| Compound | Space group | System | measured | Method | Remark | Result |
|---|---|---|---|---|---|---|
| Ba5Bi2OSe | P4/mmm | - | - | r2SCAN meta-GGA | - | a 5.214 angstrom; lattice parameter c 12.63 angstrom |
| Ti2CuH2 | I4/mmm | substitutional gold impurity at the copper site (Au(Cu)), 1/5 substitution | - | r2SCAN meta-GGA | - | substitution energy E_sub -0.53 eV |
| ZrTiTe4 | P2/m | Co substituting for Ti, 1 in 4 | - | DFT-LDA | - | D(E) averaged from about 0.4 eV below to about 0.4 eV above EF 0.520 states/eV per atom |
| SnAt2 | P63mc | - | - | DFT (PBEsol) | - | effective mass of electrons 0.18 m₀ |
| Zr2BN | Cmcm | (001) surface, 8.0 Å film | - | r2SCAN meta-GGA | - | electron work function 3.17 eV |
| Nb3Se2 | I4/mmm | - | - | optB88-vdW | - | cell volume per atom 20.1 A^3/atom |
| Ti2Nb2In | - | (010)-cut slab, thickness: approx. 11 Å, indexing: ordered cell, substitution: Al for outermost In | - | DFT (PBEsol) | - | net magnetic moment μ 0.02 μ_B/atom |
| NaSbS2 | - | (001)-cut slab, thickness ≈ 11 Å, Ag substituted for the outermost Na | - | DFT (PBEsol) | - | average distance from each atom to its closest neighbor 2.516 angstrom; distance between the outermost atomic planes 8.727 angstrom; minimum distance d_min from a substitution site to any atom in the rest of the slab 2.468 angstrom |
| BaLaZn2Si2 | P-3m1 | - | - | MS-PBEl | - | D(E) averaged from about 0.2 eV below to about 0.2 eV above EF 0.532 states/eV per atom |
| Nb6Mo5Al | C2/m | neutral vacancy on the molybdenum sublattice (V(Mo)) (site 2 of 3), periodic cell with 24 atoms | - | r2SCAN meta-GGA | - | D(E) averaged from about 0.4 eV below to about 0.4 eV above EF 0.699 states/eV per atom |
| (111)-oriented Mg2Sc6N surface | Fm-3m | 20.9 Å thick film | - | DFT-LDA | - | D(E) averaged from about 0.2 eV below to about 0.2 eV above EF 1.419 states/eV per atom |
| ScInTe2 | - | (10-10)-cut slab, thickness ≈ 11 Å, indices referred to the ordered cell | - | DFT (PBEsol) | - | a 4.143 angstrom; lattice parameter b 23.43 angstrom; average distance from each atom to its closest neighbor 2.871 angstrom; distance between the outermost atomic planes 9.931 angstrom |
| (001)-oriented Co2Ni surface | I41/amd | 10.3 Å thick film | - | HSE06 hybrid DFT | - | calculated band gap 0.00 eV |
| Na2ZrSe3 | C2/m | substitutional magnesium impurity at the sodium site (Mg(Na)) (site 1 of 3), 1/12 substitution | - | SOGGA | doubtful | net spin magnetization integrated over the cell 0.237 μ_B; largest on-site spin moment 0.030 μ_B |
| HfTi3Al2C2 | P3m1 | Nb substituting for Ti (site 3 of 3), 1 in 12 | - | r2SCAN meta-GGA | - | D(E) averaged from about 0.4 eV below to about 0.4 eV above EF 0.348 states/eV per atom |
| MgYIn | P-62m | - | - | HISS | - | D(E) averaged from about 0.4 eV below to about 0.4 eV above EF 0.183 states/eV per atom |
| melilite-type Sr2MnGe2OS6 | - | substitutional chlorine impurity at the oxygen site (Cl(O)), 1/4 substitution | undoped Sr2MnGe2OS6 (P-421m): band gap = 3.2 eV (powder, diffuse reflectance) | DSH | not the ground state; doubtful: the k-mesh, or the interpolation on it, may be too coarse | calculated maximum gap around the Fermi energy 2.782 eV; calculated E_LUMO − E_HOMO 1.058 eV |
| Y5NiSe4 | I4/m | C substituting for Se, 1 in 12 | - | HSE06 hybrid DFT | - | substitution energy E_sub 3.27 eV |
| (001)-oriented CaLa2Zn surface | Immm | 18.4 Å thick film | - | HSEsol+SOC | doubtful: it includes the strain energy of another functional's geometry | surface formation energy 1.09 J/m2 |
| cubic double perovskite Sr2NiMoO6 | - | - | Sr2NiMoO6 (I4/m): ordered moment = 1.88 μB (for Ni, 20 K, neutron powder diffraction) | HSE06 hybrid DFT | - | largest on-site spin moment 1.714 μ_B |
| ScCoTiSi2 | C2/m | - | - | HSE06 hybrid DFT | doubtful: it includes the strain energy of another functional's geometry | formation energy per atom -0.74 eV/atom |
| (010)-oriented Ga2Al3As4Sb surface | Imm2 | 6.1 Å thick film | - | r2SCAN meta-GGA | - | IP 5.05 eV |
| Sc2PdAu | P4/mmm | - | - | r2SCAN meta-GGA | - | a 3.337 angstrom; lattice parameter c 6.692 angstrom; density 8.764 g/cm³; average distance from each atom to its closest neighbor 2.882 angstrom; min. internuclear distance 2.871 angstrom |
| KCN4HO5 | Cc | neutral vacancy on the nitrogen sublattice (V(N)) (site 3 of 4), periodic cell with 24 atoms | - | LAK | - | net spin magnetization integrated over the cell 1 μ_B; largest on-site spin moment 0.442 μ_B |
| GaAl5Sb6 | R3 | neutral gallium-on-aluminum antisite (Ga(Al)) (site 2 of 3), periodic cell with 48 atoms | - | DD-r2SCANH | - | calculated maximum gap around the Fermi energy 1.423 eV; calculated E_LUMO − E_HOMO 1.423 eV |
| SrLa3Au4 | P4/mmm | neutral strontium-on-lanthanum antisite (Sr(La)) (site 3 of 3), periodic cell with 32 atoms | - | r2SCAN meta-GGA | - | average nearest-neighbor outward relaxation at the defect site 0.097 angstrom; largest displacement of a host atom 0.097 angstrom |
| Ti2Ni3Si4 | P-3m1 | - | - | DFT (PBEsol) | - | single-crystal elastic constant C33 241.1 GPa; single-crystal elastic constant C44 63.94 GPa; νH 0.300; aggregate compressional wave velocity VP 6.977 km s⁻¹; transverse elastic wave velocity in the polycrystal 3.727 km s⁻¹; elastic Debye temperature θD 515.3 K |
| LiZnPO4 | I-4 | - | - | optB88-vdW | doubtful: it includes the strain energy of another functional's geometry | formation energy per atom -2.22 eV/atom |
| TiSnPt2Se8 | C2/m | neutral vacancy on the selenium sublattice (V(Se)) (site 4 of 4), relative to the pure elements, supercell of 24 atoms | - | HSE06 hybrid DFT | doubtful: it includes the strain energy of another functional's geometry | E_f 1.17 eV |
| anatase (TiO2) | - | substitutional selenium impurity at the oxygen site (Se(O)), 1/20 substitution | - | DFT (PBEsol) | - | substitution energy E_sub 5.20 eV |
| Nb2Mn3Pt | R-3m | Au substituting for Pt, 1 in 4 | - | DFT-LDA | doubtful: it includes the strain energy of another functional's geometry | substitution energy E_sub 1.36 eV |
| Sc3RhGa2 | P4/mmm | - | - | r2SCAN+SOC | - | D(E) averaged from about 0.4 eV below to about 0.4 eV above EF 0.454 states/eV per atom |